Calculated properties

Within PET-MAD-S 1.6 (machine-learned potential), rhombohedral Sr2PtPd3 in R-3m, rhombohedral (-1.6% biaxial strain in the (10-10) plane) is found to have a mean atomic volume of 19.8 Å³ per atom. chalcostibite copper antimony disulfide was studied in HSE06+D3(BJ), where its theoretical band gap Eg equals 1.70 eV. Experiment gives it a band gap of 1.5 eV. rhombohedral CdSiBr6 in R-3, rhombohedral was studied in r2SCAN+D3(BJ)-ATM, where its average electron effective mass equals 0.34 m_0. Within r²SCAN, antifluorite magnesium silicide (+1% uniaxial strain along [111]) (remark: without LO-TO splitting) is found to have a highest phonon wavenumber at q = 0 (without LO–TO splitting) of 287 cm⁻¹. In experiments on unstrained Mg2Si (Fm-3m), the highest zone-centre phonon is 266.9 cm⁻¹ (300 K, infrared-active TO mode). trigonal InGa3P3Sb in P3m1, trigonal was studied in PBEsol, where its enthalpy of formation equals -0.22 eV/atom. Within PBEsol, B4PAs2Sb in Pmm2 (+0.5% biaxial strain in the (100) plane) is found to have a wavenumber of the lowest-lying optical phonon at the Brillouin zone centre (negative if imaginary) of 119.4 cm⁻¹, a mean κ_lat (T = 300 K) of 201.1 W m⁻¹ K⁻¹ and an isotropic average of the lattice thermal conductivity tensor at room temperature in the absence of isotopic disorder of 233.3 W m⁻¹ K⁻¹. wolframite-type scandium tantalate (+0.75% biaxial strain in the (010) plane) was studied in HSE12s, where its wavenumber of the lowest-lying optical phonon at the Brillouin zone centre (negative if imaginary) equals 121.8 cm⁻¹. Within GFN1-xTB (tight binding), Pd7Cd in Fm-3m is found to have a mean atomic volume of 15.9 Å³ per atom.